Computed values

With r2SCAN, we obtain for the cubic Y3Al(110) surface in Pm-3m a work function of 2.72 eV.
Calculations on crednerite (CuMnO2) (transition: Néel) with HSE06 fit to orders, Monte Carlo (remark: from a model that lacks a coupling along its rows) yield a Néel temperature by the fit to orders in HSE06 of 31 K. Experimentally, it has a Néel temperature of 65 K (crednerite).
With r2SCAN, we obtain for trigonal RbGeIO6 in P312 a bulk modulus of 62 GPa.
Calculations on rhombohedral Sr3Sc4O9 in R3 with r2SCAN0 yield a calculated band gap of 6.10 eV.
Calculations on the trigonal YMg2Rh3(11-20) surface in P-3m1 with r2SCAN yield an adsorption energy of CO by r2SCAN of -2.45 eV.
With r2SCAN+rVV10, we obtain for orthorhombic Y3Pd2Ag3 in Cmcm a shear modulus of 29 GPa and a Young's modulus of 79 GPa.
Calculations on triclinic Ba2As2O7 in P-1 with r2SCAN yield a depth of the self-trapped hole's level of 2.26 eV and a hole self-trapping energy of 1.004 eV.
With r2SCAN, we obtain for the β-Nb2C(11-21) surface a surface energy of 2.70 J/m².
Calculations on triclinic MnRh7Se36Cl24 in P1 with r2SCAN+rVV10 yield a density of 4.21 g/cm³, an energy above competing phases of 13 meV/atom and a cohesive energy of 3.03 eV/atom.
With HSE06, we obtain for orthorhombic perovskite CaMnO3 a calculated band gap of 2.64 eV. Experiment gives it an optical gap of 1.55 eV (at room temperature, from the onset of optical conductivity).
Calculations on cubic Y2O3 in Ia-3 with r2SCAN yield an energy of formation of -3.87 eV per atom. Experimentally, it has a formation enthalpy of -1905.3 kJ/mol (298 K).
Calculations on orthorhombic BaAu in Pnma with r2SCAN yield an energy of formation of -0.79 eV per atom.
With r2SCAN, we obtain for L21 TbCu2In an adsorption energy of H2O by r2SCAN of -0.96 eV, an adsorption energy of NH3 by r2SCAN of -1.12 eV and an adsorption energy of H2O less that of NH3 by r2SCAN of 0.169 eV.
With r2SCAN, we obtain for the rhombohedral Pr2Ir3Al(0001) surface in R-3m a surface energy of 1.58 J/m².
With r2SCAN, we obtain for the cubic ZrV2O7(100) surface in Pa-3 (remark: on (100), C next to Zr, H to O) a barrier to splitting gaseous CH4 in r2SCAN of 1.36 eV and a transition-state energy for splitting CH4 in r2SCAN of 1.36 eV.
Calculations on the (001) surface of GdSeI in Pmmn with r2SCAN yield a surface energy of 0.02 J/m².
With optB86b-vdW, we obtain for orthorhombic Si2Te in Pmmn a volume of 24.8 Å³ per atom.
With r2SCAN+rVV10, we obtain for monoclinic UC5O6N2H2 in C2/c an energy of formation of -1.20 eV per atom.
Calculations on Hf3Al2N in P4132 with HSE06 yield a calculated band gap of 0.00 eV.
Calculations on Heusler Ni2NbGa in Fm-3m with r2SCAN+rVV10 yield a density of 8.98 g/cm³, an energy above competing phases of 38 meV/atom, a cohesive energy of 5.27 eV/atom and a states at Fermi level of 0.52 per eV per atom.
Calculations on the stannite Cu2HgGeTe4(102) surface (slab: large) with the study of adsorption in HSE06+D4 (starting from r2SCAN's structures) (remark: at this coverage) yield an adsorption energy of H by HSE06+D4 of -0.15 eV.
Calculations on cubic Cs2Sn2O3 in I2_13 with r2SCAN yield a shear modulus of 13 GPa and a Young's modulus of 34 GPa.
Calculations on BaPbTi2O6 in Pmm2 with HSE06 yield a net moment of 0.00 μB per atom.
With r2SCAN+rVV10, we obtain for the triclinic Te17Se12(10-1) surface in P1 a surface energy of 0.19 J/m².
With r2SCAN+rVV10, we obtain for a v_{Te}× center in monoclinic Sc3Bi2Te in C2/m (in the tellurium-rich limit) a defect formation energy of 4.14 eV.
Calculations on the (001) surface of η-Mn3N2 in I4/mmm with RPBE yield an adsorption energy of H by RPBE of 0.41 eV.
With BEEF-vdW, we obtain for monoclinic Zr2RhGe2 in C2/m (compare: mixture) a formation energy in BEEF-vdW of -0.814 eV per atom, a spread of the formation energy over BEEF-vdW's ensemble of 0.134 eV per atom, a spread of the energy above the mixture of its competing phases of 9 meV per atom and a share of the ensemble in which it lies below the mixture of its competing phases of 0.00 %.
With the study of a defect (r2SCAN+rVV10, against HSE06's band edges), we obtain for a Ni_{i} center in cubic ordered GaSb0.75As0.25 in P-43m a defect's formation energy in mid-gap, under the growth that favours it of 1.84 eV and an interstitial's formation energy in mid-gap, from its element of 1.31 eV.
With the RPA on the rivals' mixture (on r2SCAN's orbitals), we obtain for tetragonal CaNi4B4 in P4_2/n an energy above the rivals' mixture by the RPA of 66 meV per atom.
Calculations on the (011) surface of ScTe2 in Immm with r2SCAN+rVV10 yield a work function of 5.47 eV.
With r2SCAN, we obtain for tetragonal Sr5Sn3 in I4/mcm an energy of formation of -0.76 eV per atom.
With r2SCAN, we obtain for YAu3Zn2 in P63/mmc a net moment of 0.00 μB per atom.